First-principles data

Calculations on RaP3 in C2/m with r2SCAN+rVV10 yield a theoretical lowest direct bandgap of 0.94 eV and a theoretical Eg^SOC of 0.86 eV.
With HSE06, we obtain for Rb₆AlSb₃ in No. 11 a theoretical lowest direct bandgap of 1.05 eV, a theoretical Eg^SOC of 0.89 eV and a theoretical smallest direct gap including spin–orbit coupling (SOC) of 1.00 eV.
With GW (G0W0 from r2SCAN), we obtain for InGaS₃ in No. 36 a theoretical lowest direct bandgap of 3.18 eV, a Z factor at the valence band edge of 0.76, a quasi-particle pole strength at the conduction band bottom of 0.80, a theoretical Eg^SOC of 3.02 eV and a theoretical smallest direct gap including spin–orbit coupling (SOC) of 3.17 eV. In the lab, InGaS3 (P61) shows a band gap of 2.73 eV (imaging spectroscopic ellipsometry).
Calculations on C₁₆H₁₀CuN₁₂ in No. 2 with r2SCAN+rVV10 yield a theoretical lowest direct bandgap of 1.72 eV.
Calculations on GeWO₄ in No. 15 with r2SCAN+U yield a theoretical lowest direct bandgap of 2.01 eV, a theoretical Eg^SOC of 1.90 eV and a theoretical smallest direct gap including spin–orbit coupling (SOC) of 1.99 eV.
Calculations on Na₂DyPuO₆ in No. 146 with HSE06 (remark: 4f levels left out) yield a theoretical lowest direct bandgap of 3.33 eV.
With HSE06, we obtain for Co₂Fe₃Sb(PO₄)₆ in No. 1 a theoretical lowest direct bandgap of 3.91 eV and a theoretical Eg^SOC of 3.79 eV.
Calculations on La₂TiO₅ in No. 62 with GW (G0W0 from r2SCAN) yield a theoretical lowest direct bandgap of 5.81 eV, a Z factor at the valence band edge of 0.75, a quasi-particle pole strength at the conduction band bottom of 0.75, a theoretical Eg^SOC of 5.65 eV and a theoretical smallest direct gap including spin–orbit coupling (SOC) of 5.81 eV.
Calculations on Na₂CeBr₆ in No. 148 with HSE06 yield a theoretical lowest direct bandgap of 2.72 eV, a theoretical Eg^SOC of 2.46 eV and a theoretical smallest direct gap including spin–orbit coupling (SOC) of 2.55 eV.
Calculations on RbLiMg₂Cl₆ in No. 15 with HSE06 yield a theoretical lowest direct bandgap of 6.35 eV and a theoretical Eg^SOC of 6.29 eV.
Calculations on C8H10MnN4O6 in P21/c with HSE06 yield a theoretical lowest direct bandgap of 4.15 eV.
With HSE06, we obtain for gamma-MnO(OH) in No. 14 a theoretical lowest direct bandgap of 3.25 eV.
Calculations on LiAlBr₄ in No. 112 with r2SCAN+rVV10 yield a theoretical lowest direct bandgap of 5.23 eV.
With HSE06, we obtain for CrP₅O₁₅ in No. 7 a theoretical lowest direct bandgap of 1.68 eV.
Calculations on ordered Mg₀.₅Hg₀.₅S in No. 156 with r²SCAN yield a theoretical lowest direct bandgap of 1.26 eV and a theoretical Eg^SOC of 1.24 eV.
Calculations on KNaNpBr₆ in No. 163 with r2SCAN+rVV10 yield a theoretical lowest direct bandgap of 1.66 eV and a theoretical Eg^SOC of 1.50 eV.